Calculated properties

Crystal & Space group & System & experimental value & Method & Remark & Result \\
\hline
Ga2PdAgTi2 & P-6m2, hexagonal & - & - & TM & - & volume 15 Å³/atom \\
GaIn2AsSb2 & P-4m2, tetragonal & - & - & DFT-LDA & doubtful: it includes the strain energy of another functional's geometry & energy of formation -0.1 eV/atom \\
Zn2Pt4YCa & P-6m2, hexagonal & - & - & HSE12s & - & theoretical band gap 0.0 eV \\
ordered Sn0.75Si0.25 & P-4m2, tetragonal & - & - & DFT (r2SCAN) & - & highest zone-centre vibration of the computed cell 321.8 cm⁻¹; energy of mixing from Si and Sn in the Fd-3m structure 110.9 meV/atom \\
epsilon-InNi & - & - & - & DFT (PBEsol) & - & lowest optical phonon at the zone centre (negative if imaginary) 73.11 cm⁻¹; resistivity from phonons at 300 K (in the basal plane) 23.51 μΩ cm; resistivity from phonons at 300 K (along c) 3.434 μΩ cm; electron-phonon coupling constant λ 0.177; electrons' mean free path at 300 K 16.93 nm \\
ordered Mo0.25W0.75 & Immm, orthorhombic & - & - & SevenNet-l3i5 (machine-learned potential) & - & volume 16 Å³/atom \\
BiCa4TeSBr & I-4m2, tetragonal & - & - & hybrid DFT (HSE06) & doubtful: it includes the strain energy of another functional's geometry & energy of mixing from Ca4BiTe2Br and Ca4BiS2Br in the I4/mmm structure 2.086 meV/atom \\
Cu6AlGe & P-6m2 & - & - & hybrid DFT (HSE06) & - & theoretical band gap 0.0 eV \\
zinc tungstate & I41/a, tetragonal & - & - & hybrid DFT (HSE06) & - & theoretical band gap 3.4 eV \\
Na2KPOS3 & Cm, monoclinic & (001) in-plane biaxial strain of +3% & - & MACE-MPA-0 (machine-learned potential) & - & energy relative to the unstrained cell 1.955 meV/atom; mean in-plane stress, positive in tension -0.224 GPa \\
Cd2Zn3Se2Te3 & R3m & - & - & DFT (r2SCAN) & - & theoretical band gap 0.7 eV \\
InLuY2Mg2 & P-3m1, trigonal & (0001) in-plane biaxial strain of -1.5% & - & DFT (r2SCAN) & - & lattice constant a 5.220 Å; lattice constant c 6.519 Å; density 5.572 g/cm³; mean distance to the nearest neighbour 3.161 Å; shortest distance from Mg to its first shell of neighbours 3.142 Å; longest distance from Mg to its first shell of neighbours 3.759 Å \\
Mg5Cd2S7 & R3m, rhombohedral & - & - & DFT (PBEsol) & - & elastic Debye temperature 290.8 K \\
Al2PtNi & P4/mmm, tetragonal & - & - & optPBE-vdW & - & volume 14 Å³/atom \\
L12 Cu3Pd & Pm-3m, cubic & external pressure of 4.5 GPa & Cu3Pd (Pm-3m) at ambient pressure: volume 12.56 Å³/atom (diffraction) & hybrid DFT (HSE06) & - & volume 12 Å³/atom \\
Ag2LaGeSi & I4mm, tetragonal & (001) plane strained biaxially by +2.4%, remaining dimensions unchanged & - & SevenNet-0 (machine-learned potential) & - & energy relative to the unstrained cell 11.87 meV/atom; mean in-plane stress, positive in tension 3.645 GPa \\
CdNaKSiS2Se2 & P1, triclinic & - & - & PET-MAD-S 1.6 (machine-learned potential) & - & lowest optical phonon at the zone centre (negative if imaginary) 54.63 cm⁻¹ \\
BiPbO2F & P21/m, monoclinic & uniaxial strain ε = +0.75% along [001] & - & DFT (PBEsol) & - & energy relative to the unstrained cell 0.117 meV/atom; uniaxial stress, positive in tension 0.268 GPa \\
Zn2MgSSe2 & Cm, monoclinic & - & - & DFT (PBEsol) & - & hole mass (harmonic mean over directions) 0.358 m_e; shear modulus (Hill average) 23.88 GPa; Young's modulus (Hill average) 63.50 GPa; Poisson's ratio (Hill average) 0.330; longitudinal speed of sound in a polycrystal 4.695 km/s \\
Sn3CdSe4 & P4/mmm, tetragonal & - & - & DFT (r2SCAN) & - & lowest optical phonon at the zone centre (negative if imaginary) -34.83 cm⁻¹ \\
Ca2SrBaP2O & I4mm, tetragonal & uniaxial strain ε = +0.5% along [001] & - & hybrid DFT (HSE06) & - & lattice constant a 4.596 Å; lattice constant c 16.37 Å; density 3.680 g/cm³; mean distance to the nearest neighbour 2.670 Å; shortest distance from P to its first shell of neighbours 3.092 Å; longest distance from P to its first shell of neighbours 3.386 Å \\
GeGaAsS & P3m1, trigonal & - & - & rev-vdW-DF2 & - & bulk modulus 32 GPa \\
Zn3MgSe2Te2 & P3m1, trigonal & external pressure of 4 GPa & - & r²SCAN0 & - & theoretical smallest direct gap 2.848 eV \\
3C-SiC & F-43m & +3% biaxial strain in the (111) plane & unstrained SiC (F-43m): volume 10.35 Å³/atom (diffraction) & DFT (PBEsol) & - & volume 11 Å³/atom \\